When CaSnS2 (P4/nmm) (started as P21/m) is calculated with PBEsol, the atomic volume is 23.3 Å³ per atom.
We ran PBEsol on ruthenium molybdenum chromium nitride (Ru2MoCrN4) (No. 187) and found that its atomic volume is 9.2 Å³ per atom.
When NiAgAl3 intermetallic (No. 8) is calculated with LDA (remark: doubtful: it includes the strain energy of another functional's geometry), the enthalpy of formation is -0.24 eV per atom.
We ran PBEsol on IrSn4 (Ccce) (-3.6% biaxial strain in the (010) plane) and found that its atomic volume is 21.8 Å³ per atom. Measurements on unstrained IrSn4 (I41/acd) find a volume of 22.66 Å³/atom (diffraction).
When Y6O3N2 (No. 12) is calculated with PBEsol, the N(E) within ~0.4 eV of E_F is 0.330 states/eV per atom, the polycrystalline shear modulus in the Voigt-Reuss-Hill approximation is 86.94 GPa, the Young's modulus (Voigt–Reuss–Hill average) is 215.4 GPa, the Hill-averaged Poisson ratio is 0.239, the polycrystalline P-wave velocity is 6.497 km/s and the shear sound speed (polycrystalline) is 3.806 km/s.
When Au2InGa2 intermetallic (No. 194) (+3% axial strain in the [0001] direction) is calculated with PBEsol, the theoretical band-gap energy is 0.00 eV.
When NiCo6In intermetallic (No. 123) is calculated with MACE-MPA-0 (machine-learned potential), the lowest optical phonon frequency at Γ (imaginary shown as negative) is 67.40 cm⁻¹.
When RhCo3Ni2 intermetallic (No. 38) (biaxial ε_∥ = -1.2%, (001) plane) is calculated with MACE-MPA-0 (machine-learned potential), the strain energy is 4.065 meV atom⁻¹ and the avg. in-plane stress (+ = tension) is -4.804 GPa.
When yttrium scandium carbide (Y3Sc3C2) (No. 12) (C2/m ordered phase, 61% dissimilar pairs) is calculated with SevenNet-l3i5 (machine-learned potential), the B_0 is 67 GPa.
When Cd2SnSiP4 (No. 82) is calculated with HSE06, the lattice constant a is 5.807 Å, the c lattice constant is 11.04 Å, the mass density is 4.419 g cm⁻³ and the avg. NN distance r_NN is 2.367 Å.
When yttrium cobalt arsenide (YCo2As2) (No. 139) is calculated with HSE06, the theoretical band-gap energy is 0.00 eV.
We ran SOGGA on lead tin telluride (Pb7SnTe8) (No. 225) and found that its polycrystalline shear modulus in the Voigt-Reuss-Hill approximation is 28.43 GPa, its Young's modulus (Voigt–Reuss–Hill average) is 70.94 GPa, its stiffness matrix element C11 is 134.8 GPa, its stiffness matrix element C12 is 2.88 GPa and its stiffness matrix element C44 is 14.87 GPa.
We ran PBEsol on RuCoPt2Al6 (P3m1) and found that its lowest optical phonon frequency at Γ (imaginary shown as negative) is 69.67 cm⁻¹.
We ran r²SCAN on Y3AgPd2Si2Ge (Amm2) (+1% uniaxial strain along [100]) and found that its lattice constant a is 4.190 Å, its cell parameter along the b axis is 11.87 Å, its c lattice constant is 7.017 Å, its mass density is 6.815 g cm⁻³, its avg. NN distance r_NN is 2.711 Å and its smallest first-neighbour distance of silver is 2.727 Å.
When Cd4S3Se (No. 6) is calculated with HSE06, the smallest first-neighbour distance of selenium is 2.632 Å and the longest Se bond length in the first coordination shell is 2.659 Å.
We ran r²SCAN on Ru3Ni2Al5 intermetallic (No. 10) (under biaxial strain of +1.5% in the (001) plane, other dimensions fixed) and found that its avg. NN distance r_NN is 2.527 Å, its smallest first-neighbour distance of nickel is 2.527 Å and its longest Ni bond length in the first coordination shell is 3.068 Å.